Simulation summary

| Compound | Space group | Method | Volume [Å3/atom] | experiment |
|---|---|---|---|---|
| Na2CdSnS4 | I-4, no. 82 | HSEsol | 26.1 | - |
| MgGeTeO6 | P312, no. 149 | HSE06 | 10.8 | - |
| Sc2MgN | Pmmn, no. 59 | r2SCAN | 17.4 | - |
| Y2SiSe | I41/amd, no. 141 | r2SCAN | 24.7 | - |
| chalcopyrite silver thioaluminate | I-42d, no. 122 | HSE06 | 21.4 | volume = 20.80 Å³/atom (diffraction) |
| Ca10(PO4)6S | P-3, no. 147 | r2SCAN | 12.9 | - |
| Sm3Co2Ge4 | C2/m | r2SCAN | 19.7 | - |
| LuWO4 | P2/c, no. 13 | r2SCANh | 11.7 | - |
| YRe2SiC | Pnma | PBEsol | 15.4 | - |
| diphosphorus pentaselenide | P21/c, no. 14 | r2SCAN+rVV10 | 26.8 | volume = 26.97 Å³/atom (295 K, diffraction) |
| SmNiGa | P-62m | r2SCAN | 18.3 | - |
| Li2VF4 | Imma | r2SCAN+U | 10.6 | - |
| chalcopyrite zinc germanium diphosphide | I-42d, no. 122 | HSE06 | 20.1 | volume = 20.05 Å³/atom (diffraction) |
| Co2FeSe4 | C2/m | r2SCAN | 17.4 | - |
| YHfCoAs2 | P63mc, no. 186 | r2SCAN | 18.7 | - |
| CsCuSe2 | P21/c, no. 14 | r2SCAN | 33.9 | - |